Simulation summary

wurtzite InN (P63mc) / vdW-DF3-opt2 (remark: without LO-TO splitting) / ω_max(Γ): 552 cm⁻¹ [experiment: InN (F-43m): highest zone-centre phonon = 457 cm⁻¹ (film, Raman scattering)]
B2 TiNi (Pm-3m) / HSEsol / net spin moment: 1.00 μB/atom
alpha-lanthanum dicarbide / optB88-vdW / ΔE_f: -0.30 eV atom⁻¹ [experiment: formation enthalpy = -17 kcal/mol, or -0.246 eV/atom (298 K)]
wolframite-type magnesium molybdate (P2/c) / PBE+D3 / atomic volume: 11.0 Å³/atom [experiment: MgMoO4 (C2/m): volume = 13.23 Å³/atom (293 K, diffraction)]
zincochromite (zinc chromite) / MS2 / elastic stiffness c33: 276 GPa / elastic stiffness c44: 87.3 GPa / elastic stiffness c66: 87.3 GPa
SbF3 (antimony trifluoride) (Ama2) / GGA-PBEsol / ΔE_f: -2.31 eV atom⁻¹ [experiment: formation enthalpy = -915.5 kJ/mol (orthorhombic, 298 K)]
Cu3Mg(OH)6Cl2 (P-3m1) / r2SCAN0 / T_D: 440 K
hexagonal Mn5Si3 / HSE / m_spin(Mn): 3.72 μ_B [experiment: ordered moment = 2.3 μB (for Mn, the largest of the sites' moments)]
rocksalt sodium bromide / optB88-vdW / ΔE_f: -1.68 eV atom⁻¹ [experiment: formation enthalpy = -86 kcal/mol, or -1.86 eV/atom (298 K)]
Cs2ZnGe3Se8 (P212121), at the r2SCAN+rVV10 geometry / HSE / calculated VBM–CBM gap: 2.33 eV [experiment: band gap = 2.31 eV (orthorhombic)]
L21 Ni2TiSn, at the r²SCAN equilibrium geometry / RPA (remark: from hcp Ti and white Sn) / ΔE_f: -0.48 eV atom⁻¹ [experiment: formation enthalpy = -187 kJ/mol, or -0.485 eV/atom (298 K, direct reaction calorimetry)]
1T-HfTe2 (P-3m1) / r2SCAN+rVV10 / ΔE_f: -0.98 eV atom⁻¹